formula	symmetry	theory	remark	result	observed
Sc₆NpO₁₂	R3̄	PBEsol	the magnetic order is undecided	highest magnetic moment on any atom 0.94 μB; magnetization 0.05 T; min(E_non-FM) − EFM 0.0 meV per magnetic atom	-
PbCdCl₄	I4₁/amd	r2SCAN+rVV10	-	ρ 5.04 g/cc; E_compound − E_competing phases 137 meV per atom; cohesive energy 2.92 eV atom⁻¹	-
Li3ScIrO6	C2	r2SCAN	-	calculated bandgap energy 1.01 eV	-
Ti₂FeGa₈	P4/mmm	r2SCAN	-	ρ 7.01 g/cc; E_compound − E_competing phases 43 meV per atom; cohesive energy 3.62 eV atom⁻¹; total DOS at the Fermi energy 0.38 per eV per atom	-
Mg₂VB₆	R3̄m	PBE	-	bulk modulus 170 GPa	-
MgNiRe₂O₆	R3	r2SCAN+U	-	volume per atom 10.6 A^3/atom	-
YCd2	I4/mmm	r2SCAN	-	ΔEf -0.28 eV atom⁻¹	-
KAgO	I4/mmm	r2SCAN+rVV10	-	volume per atom 21.4 A^3/atom	volume 22.40 Å³/atom (diffraction)
AcMn₂Ge₂	I4/mmm	r2SCAN	-	ΔEf -0.61 eV atom⁻¹	-
LiMnF3	Pm-3m	r2SCAN	-	net magnetization 0.00 μB/atom	-
CdZn3S4	P-43m	r2SCAN	-	volume per atom 20.9 A^3/atom	-
PdSeO₃	P2₁/m	r2SCAN	-	high-frequency dielectric constant ε∞ (r2SCAN) 4.82	-
Cs₅CuSe₃	R3m	PBE	-	ΔEf -0.94 eV atom⁻¹	-
Cs₂NaSb	F4̄3m	r2SCAN	-	calculated smallest direct band-gap energy Eg,dir 1.35 eV	-
LiAg₂PS₄	I222	HSE06	-	calculated bandgap energy 1.56 eV	-
CaYMoO₄	Imma	r2SCAN+U	-	highest magnetic moment on any atom 1.79 μB; magnetization 0.00 T; min(E_non-FM) − EFM -36 meV per magnetic atom	-